formula, symmetry, system, measured, functional, result
Y2Ni4AlSi3, P-4m2, "+1.6% biaxial strain in the (001) plane, other dimensions held", -, PBEsol+DMFT, largest lasting moment of a d shell in the paramagnet 0.087 μB; largest instantaneous moment of a d shell 1.010 μB; mass enhancement of the quasiparticles 1.158
Ta2MoOs, "Fm-3m, #225", (111)-plane biaxial strain: +1.5%, -, PET-OMat-S (machine-learned potential), "energy relative to the unstrained cell 9.136 meV/atom; mean in-plane stress, positive in tension 5.925 GPa"
Sr2Au2Bi, "Immm, #71", -, -, HSEsol, volume 27.7 Å³/atom
RuIrO4, "Cmmm, #65", -, -, DFT (r2SCAN), longest distance from Ru to its first shell of neighbours 1.988 Å
wolframite-type NiMoO4, P2/c, -, "NiMoO4 (C2/m): ordered moment 1.62 μB (for Ni, 1.5 K, neutron powder diffraction)", mTASK, largest spin moment on one atom 1.714 μB
Sc4IrAu2Zn, "R-3m, #166", in the unit cell of Sc4IrCu2Zn, -, hybrid DFT (HSE06), computed band gap 0.00 eV
BaMg2As2O8, "R-3, #148", -, -, HSE06+BSE, binding energy of the lowest direct exciton 0.922 eV; refractive index at 589 nm with excitons 1.812
rubidium dibromoiodate (RbIBr2), "R-3m, #166", uniaxial strain ε = +1.2% along [0001], -, DFT (r2SCAN), volume 54.6 Å³/atom